Calculated properties

α-NaOH (space group Cmcm) / HSE06+D3 / atomic volume: 9.9 Å^3/atom; vs lab value: NaOH (P21/m): volume = 10.98 Å³/atom (diffraction)
KSrAs (space group P-6m2) / HSE / atomic volume: 41.2 Å^3/atom
ScIrH (space group Pmma) / r²SCAN / atomic volume: 12.0 Å^3/atom
Ra2CuSe (space group P3m1) / r²SCAN / atomic volume: 39.9 Å^3/atom
Bi2Sb2Te2S (space group R-3m) / r²SCAN+D4 / atomic volume: 32.8 Å^3/atom
AuSiP (space group R3m) / HSE / atomic volume: 20.4 Å^3/atom
ZrSnSe4 (space group Cmc21) / r²SCAN+rVV10 / atomic volume: 26.6 Å^3/atom
Y2Pd6B (space group P4/mmm) / r²SCAN / atomic volume: 16.3 Å^3/atom